Simulation summary

* Ag2Te2S [C2/m], (010) surface, 8.5 Å film: vdW-DF2 work function Φ 5.3 eV
* HfGeO4 [I41/a], Te substituting for Hf, 1 in 4: r2SCAN unit-cell edge length a 4.883 Å, c-axis lattice parameter 10.64 Å, avg. dopant–NN distance (8 neighbors) 2.282 Å, change in cell volume per atom 2.298 %
* Fe<sub>2</sub>Pd<sub>5</sub>(001) surface [C2/c], 7.0 Å thin film: HISS (remark: doubtful: it includes the strain energy of another functional's geometry) surface energy 1.6 J/m^2
* CuNb<sub>2</sub>Sn [P4/mmm], neutral Sn vacancy, cell size N<sub>atoms</sub> = 32: PBEsol+SOC electronic density of states near the Fermi level (within about 0.4 eV) 0.616 states/eV per atom
* AgBa<sub>2</sub>CuSb<sub>2</sub>Sr<sub>2</sub> [P-4m2]: vdW-DF2 alloy formation enthalpy from the F-43m parent compounds BaSrAgSb and BaSrCuSb 0.653 meV/atom
* Cl<sub>6</sub>MnNi [P-31m], neutral native Cl interstitial, cell size N<sub>atoms</sub> = 24: HSE06 theoretical widest gap in the density of states around E<sub>F</sub> 1.860 eV, theoretical energy separation between the highest filled and lowest empty states 1.860 eV, total spin magnetic moment of the cell 16 Bohr magnetons, largest local spin magnetic moment μ<sub>spin</sub> 3.859 Bohr magnetons
* F<sub>6</sub>MgMn<sub>2</sub>(0001) surface [R-3], 10.1 Å thin film: r2SCAN+rVV10 net magnetic moment μ 1.1 μ_B/atom
* CoNiZnZr [F-43m]: OFR2 (remark: doubtful: it includes the strain energy of another functional's geometry) formation energy -0.3 eV atom⁻¹
* CsKPdH4 [I-4m2], (100) surface, 12.1 Å film: HSE06 surface energy 0.1 J/m^2
* ZrMoS4 [P-3m1], N substituting for S (site 4 of 4), 1 in 32: LDA electronic density of states near the Fermi level (within about 0.4 eV) 0.232 states/eV per atom
* AlCdCuHgSe<sub>4</sub> [I-4]: r2SCAN elastic stiffness coefficient c<sub>33</sub> 74.68 GPa, elastic stiffness coefficient c<sub>44</sub> 29.85 GPa, alloy formation enthalpy from the I-4 parent compounds CuHg<sub>2</sub>AlSe<sub>4</sub> and CuCd<sub>2</sub>AlSe<sub>4</sub> 0.086 meV/atom, Poisson's ratio (Hill) 0.342, polycrystalline longitudinal sound velocity 3.854 km s⁻¹, transverse wave speed c<sub>T</sub> in a polycrystalline solid 1.890 km s⁻¹
* GaS [R-3m], Ni replacing S, 1 of 14 replaced: HSE06 theoretical widest gap in the density of states around E<sub>F</sub> 1.801 eV, theoretical energy separation between the highest filled and lowest empty states 1.801 eV [experiment: GaS (3-layer polytype, R-3m): band gap 2.55 eV (film, room-temperature photoluminescence)]